Computed values

1. NbFe6Ir in P4/mmm: PBEsol+DMFT largest persistent d-electron local moment in the paramagnet 2.098 μB, maximum instantaneous local moment of a d shell 2.521 μB
2. Hf3GeO in Cmcm, +2.4% uniaxial strain along [100], other dimensions held: PBEsol DOS within ~0.2 eV of E_F 0.351 states/eV per atom, elastic strain energy 7.039 meV/atom, applied uniaxial stress (σ > 0 for tension) 5.755 GPa
3. PrAgAl3 in I4mm, no. 107, -0.75% biaxial strain in the (100) plane: r2SCAN atomic volume 20.5 Å3/atom
4. SrRuO3 in Imma, -2% biaxial strain in the (010) plane: r2SCAN maximum first-shell Ru–neighbour separation r_max 2.011 angstrom, (010) out-of-plane strain 1.427 %
5. RuCo2NiAl4 in P4/mmm, no. 123, +2.4% biaxial strain in the (100) plane, other dimensions held: HSE06 magnetic moment per atom 0.22 Bohr magnetons per atom
6. AlB5N3As3 in Amm2, no. 38: SCAN DOS within ~0.4 eV of E_F 0.197 states/eV per atom
7. C7H10O5 in P1, at 2 GPa: revPBE0 computed smallest direct gap 7.458 eV
8. SrPtO3 in P6_322, no. 182: MACE-MPA-0 (machine-learned potential) (remark: without LO-TO splitting) highest Γ-point phonon frequency 571 cm^-1
9. L12 NbRu3 in Pm-3m, -1.2% uniaxial strain along [110]: PET-OMat-S (machine-learned potential) elastic strain energy 2.159 meV/atom, applied uniaxial stress (σ > 0 for tension) -3.958 GPa
10. Fe6PtPdNi2 in P4mm, no. 99, -4.5% biaxial strain in the (001) plane, other dimensions held: HISS magnetic moment per atom 2.01 Bohr magnetons per atom
11. CsCl-type MgLa: PBEsol ΔH_f -0.10 eV per atom [experiment: formation enthalpy -4.3 kcal/mol, or -0.0932 eV/atom (298 K)]
12. ordered InSe0.5S0.5 in P2/m, no. 10: r2SCAN (remark: doubtful: it relaxed to a cell whose proportions differ from the given one's by over 8%) ΔH_f -0.67 eV per atom
13. Co4AgPd in P4/mmm: EAM (force field) (remark: without LO-TO splitting) highest Γ-point phonon frequency 273 cm^-1
14. lithium hexafluorohafnate in P-31m, no. 162, at 3 GPa: HSE06 atomic volume 10.5 Å3/atom [experiment: Li2HfF6 (P-31m) at ambient pressure: volume 11.06 Å³/atom (293 K, diffraction)]
15. MgAg2TeSe4 in Imma, no. 74, +0.5% biaxial strain in the (010) plane: r2SCAN DOS within ~0.4 eV of E_F 0.280 states/eV per atom, elastic strain energy 0.293 meV/atom, mean in-plane stress (negative in compression) 0.411 GPa
16. TlInSe in C2/m, no. 12, +1% biaxial strain in the (001) plane: PBEsol atomic volume 28.4 Å3/atom
17. CBrN in R3m, no. 160: MS-B86bl hole effective mass (harmonic mean over directions) 1.996 m_e
18. ordered PbTe0.5Se0.5 in P4/mmm, no. 123: EV93 DOS within ~0.2 eV of E_F 0.645 states/eV per atom
19. YbNi2As2 in I4/mmm, no. 139, +2% biaxial strain in the (100) plane: HSE06 DOS within ~0.2 eV of E_F 0.360 states/eV per atom, elastic strain energy 8.911 meV/atom, mean in-plane stress (negative in compression) 4.102 GPa
20. ordered TiCoSi0.5Ge0.5 in Pm, no. 6, Pm order with 58% unlike pairs: r2SCAN atomic volume 13.2 Å3/atom
21. Cu2Ge in P4/nmm: r2SCAN atomic volume 13.6 Å3/atom
22. Pb3Si5C6Ge2 in P3m1, no. 156: r2SCAN+rVV10 DOS within ~0.4 eV of E_F 0.211 states/eV per atom
23. TiPt2S6 in R-3, no. 148: HSE06+D3 atomic volume 19.5 Å3/atom
24. Ge3Si2C in P3m1, no. 156, at 6 GPa: GFN1-xTB (tight binding) computed E_g 0.00 eV
25. Rh2NiCuAl4 in Amm2, no. 38, at 10 GPa: r2SCAN+SOC atomic volume 12.2 Å3/atom
26. Al2TeS4 in C2/m, on the lattice of In2TeS4: r2SCAN+D3(BJ) compression modulus 9 GPa
27. TaTi2Se4Te2 in P3m1, -1% biaxial strain in the (0001) plane: r2SCAN+D3(BJ) unit cell dimension a 3.515 angstrom, lattice parameter c 20.26 angstrom, density 6.491 g/cm3, avg. NN distance r_NN 2.639 angstrom, shortest bond length from Ti to its first coordination sphere 2.570 angstrom, maximum first-shell Ti–neighbour separation r_max 2.583 angstrom
28. ZrTi2PdNi3P4 in Pm, no. 6, +3% biaxial strain in the (001) plane: CHGNet 0.3.0 (machine-learned potential) atomic volume 14.6 Å3/atom
29. lithium tin trichloride in P1, no. 1: HSE06 computed E_g 3.94 eV
30. ordered Mg0.25Cd0.75Se0.25Te0.75 in P3m1, no. 156, -3.6% biaxial strain in the (0001) plane: LDA atomic volume 30.0 Å3/atom
31. Ti2Nb4Ni9 in P-1: PBEsol ΔH_f -0.22 eV per atom
32. MnPd11 in Immm, no. 71: PBEsol (remark: not the ground state) polycrystalline P-wave velocity 4.852 km/s, isotropic aggregate V_S 2.266 km/s, Debye temperature derived from elastic moduli 311.7 K